First-principles data

According to r²SCAN+U, the (11-1) surface of SrLaNiTaO6 (Pc) has a surface energy of 1.4 J m-2.
At the r2SCAN level, TlHf2S4 (P2_1/m, monoclinic) shows a bulk modulus K of 41 GPa.
According to r²SCAN, over all directions, BaSr2As2S6 (Cc) has a conduction-band effective mass of 2.28 m0.
According to r²SCAN+U+rVV10, CoO2 (R-3m) has a net spin moment of 0.0 μ_B/atom.
At the r²SCAN+rVV10 level, TaVO4 (100) (P-42_1m, tetragonal) shows a surface energy of 1.6 J m-2.
At the r2SCAN level, L21 Co2MnSn (110) (remark: on (110), N next to Co and Mn, H to Co) shows a NH3 dissociation barrier starting from the gas-phase molecule at the r2SCAN level of 0.17 eV, a DFT-r2SCAN reaction barrier for NH3 dissociation from the adsorbed molecular precursor of 0.88 eV and a r2SCAN transition-state energy for NH3 dissociation of 0.17 eV.
At the r2SCAN level, Li2YSiN3 (C2/m) shows a volume of 12 Å3/atom.
According to r2SCAN, Zr17N18 (R-3m, rhombohedral) has a heat of formation of -1.9 eV per atom.
According to HSE06, HfTi2O6 (C2/m, monoclinic) has a calculated E_gap of 4.7 eV.
According to r²SCAN+rVV10, ScSbSe3 (Fdd2, orthorhombic) has a crystal density of 4.90 g/cm³, a decomposition energy ΔEd (compound minus competing phases) of 20 meV atom⁻¹ and an atomisation energy per atom of 4.14 eV per atom.
According to HSE06, PrOI (P4/nmm, tetragonal) (remark: 4f levels left out) has a calculated min. direct gap of 4.87 eV and a calculated Eg^SOC of 4.36 eV.
According to r2SCAN, Ta (Pmma) has a calculated E_gap of 0.0 eV. Measurements on Ta (phase not stated) find a band gap of 0 eV (a metal, no gap).
According to the study of doping limits (r²SCAN, against HSE06's band edges), TlIn3As2P2 (Cmm2, orthorhombic) has a Fermi-level limit for hole doping, measured upward from the top of the valence band of -0.22 eV and a CBM energy minus n-type Fermi-level pinning energy of -1.14 eV.
At the r2SCAN level, Ta2N3 (P-4m2, tetragonal) shows a bulk modulus K of 357 GPa. In the lab, Ta2N3 (Pnma) shows a bulk modulus of 319 GPa (powder, experimental bulk modulus from cited work).
According to r2SCAN, MnNi6Ir (Fm-3m, cubic) has a heat of formation of -0.1 eV per atom.
According to r2SCAN, La2BiO2 (21-2) (P2_1/c, monoclinic) has a surface energy of 0.7 J m-2.